First-principles data

Within SevenNet-0 (machine-learned potential), Cs2BaV4O12 (space group P4/mmm) is found to have a shear modulus (Hill average) of 13.37 GPa, a Young's modulus (Hill average) of 35.88 GPa, an elastic constant C11 of 64.57 GPa, an elastic constant C12 of 29.12 GPa, an elastic constant C13 of 25.36 GPa and an elastic constant C33 of 53.17 GPa. Within DFT-PBEsol, orthorhombic GeO8Ti3 (space group Cmmm) is found to have an energy of formation of -2.75 eV per atom. Within DFT-r2SCAN, orthorhombic ordered Ta0.5Nb0.5P (space group Imm2) (Imm2 atomic arrangement with 50% mixed pairs) is found to have a volume of 15.8 Å³ per atom. Within SevenNet-0 (machine-learned potential), orthorhombic BaCaO6Ti2 (space group Amm2) is found to have an energy of formation of -3.15 eV per atom. Within DFT-PBE, Ba4GaTaO8 (space group C2/m) (remark: doubtful) is found to have a mean electron mass of 1.40 electron masses. Within DFT-PBE, tetragonal CdLi2S4Si (space group I-4) (under uniaxial strain of -3% in the [001] direction) is found to have a volume of 21.1 Å³ per atom. Within DFT-PBEsol, trigonal ordered Ga0.5Al0.5N (space group P3m1) (under biaxial strain of +1% in the (11-20) plane) is found to have a lattice constant a of 3.165 Å, a lattice constant c of 5.147 Å, a density of 4.676 g/cm³, a mean distance to the nearest neighbour of 1.918 Å, a shortest distance from N to its first shell of neighbours of 1.911 Å and a longest distance from N to its first shell of neighbours of 1.973 Å. tetragonal CaSe2 (space group I4/mmm) (under uniaxial strain of +3% in the [001] direction) was studied in PBE+D3(BJ) (remark: doubtful: the gap is so narrow that the bands may be crossed or inverted), where its calculated band gap equals 0.12 eV. Ga2Al4As3Sb3 (space group Cm) (+1.5% biaxial strain in the (100) plane, other dimensions held) was studied in DFT-PBEsol (remark: doubtful: the gap is so narrow that the bands may be inverted), where its mean electron mass equals 0.05 electron masses. Within DFT-PBE, a free-standing 2D crystal of Se8TaTiZr2 (remark: doubtful) is found to have a density of states within about 0.2 eV of the Fermi level of 0.358 states/eV per atom. trigonal CNbTa (space group P3m1) (P3m1 atomic arrangement with 17% mixed pairs) was studied in MS2 (remark: doubtful: it includes the strain energy of another functional's geometry), where its energy relative to the P3m1 order with 33% unlike pairs equals 0.939 meV/atom. alpha-AlLiO2 (under uniaxial strain of -1.5% in the [0001] direction) was studied in DFT-PBEsol, where its energy relative to the unstrained cell equals 1.335 meV/atom and its uniaxial stress, positive in tension equals -3.635 GPa. Within rSCAN, Al5P2As3 (space group Imm2) (on the lattice of Ga5P2As3) is found to have a hole mass (harmonic mean over directions) of 0.405 m_e. CuPt (space group P4/mmm) (at 3 GPa) was studied in DFT-PBE, where its volume equals 13.7 Å³ per atom. Sc3GaO6 (space group R3) was studied in DFT (LDA), where its volume equals 10.8 Å³ per atom. rhombohedral AlNb3PtTa3 (space group R3) was studied in DFT-r2SCAN, where its volume equals 17.3 Å³ per atom. Within Stillinger-Weber (force field), monoclinic Cd5Hg5S2Se8 (space group Cm) is found to have a volume of 27.3 Å³ per atom. Within PBE+U, orthorhombic InNiO5Sr2 (space group Ima2) is found to have an energy of formation of -2.22 eV per atom. trigonal Al2BGaN4 (space group P3m1) was studied in PET-OMAD-S (machine-learned potential) (remark: without LO-TO splitting), where its top optical phonon equals 1099 cm⁻¹. Within DFT-HSE06, NaNbO3 (space group R3m) is found to have a calculated smallest direct gap of 4.790 eV. Experiment gives NaNbO3 (Pbcm) a smallest direct gap of 4.45 eV (295 K, spectroscopic ellipsometry). hexagonal Cu3Fe3Sn2 (space group P-6m2) was studied in DFT-PBEsol, where its calculated band gap equals 0.00 eV. Within HSE06@PBE, M'-LuO4Ta (space group P2/c) (under biaxial strain of +1% in the (001) plane) is found to have a calculated smallest direct gap of 6.389 eV. trigonal Mn2NiSSe2 (space group P3m1) was studied in DFT (LDA), where its density of states within about 0.2 eV of the Fermi level equals 0.572 states/eV per atom, its spin polarisation near the Fermi level equals 3.16 % and its largest spin moment on one atom equals 3.682 μB. Within DFT (LDA), orthorhombic Ge2IrNi (space group Pmc2_1) is found to have a calculated band gap of 0.00 eV. CuSbS2 (space group Pmn21) (on the lattice of CuSbSe2) was studied in PBE+D3(BJ), where its mean distance to the nearest neighbour equals 2.389 Å and its mean distance from the S site to its first shell of neighbours equals 2.559 Å. Within DFT-r2SCAN, rhombohedral Cu6Pt (space group R-3m) (external pressure of 2.5 GPa) is found to have a change in volume of -1.386 %. Within PBE0@PBE, orthorhombic GeO6Si2 (space group C222) is found to have a calculated band gap of 7.33 eV. SeZn was studied in DFT-PBEsol, where its volume equals 22.4 Å³ per atom. Experiment gives SeZn (F-43m) a volume of 22.76 Å³/atom (diffraction). trigonal AlGa2N2Sb (space group P3m1) was studied in DFT-PBE (remark: without LO-TO splitting), where its top optical phonon equals 678 cm⁻¹. Within PET-MAD-S 1.6 (machine-learned potential), Ga3Al5N8 (space group P3m1) (P3m1 order with 25% unlike pairs) is found to have an energy relative to the P3m1 order with 38% unlike pairs of 0.319 meV/atom. orthorhombic AgAlCuPt (space group Pmmm) (+1.6% uniaxial deformation along [010], cell otherwise fixed) was studied in EAM (force field) (remark: doubtful: it relaxed to a cell whose proportions differ from the given one's by over 8%), where its energy relative to the unstrained cell equals 2.079 meV/atom and its uniaxial stress, positive in tension equals 2.726 GPa. diopside (CaMgO6Si2) was studied in DFT-r2SCAN, where its lowest optical phonon at the zone centre (negative if imaginary) equals 113.8 cm⁻¹, its mean electronic relative permittivity equals 2.854 and its long-wavelength refractive index (mean over directions) equals 1.689. In experiments on it, the refractive index is 1.67 (diopside, at 589 nm, single value).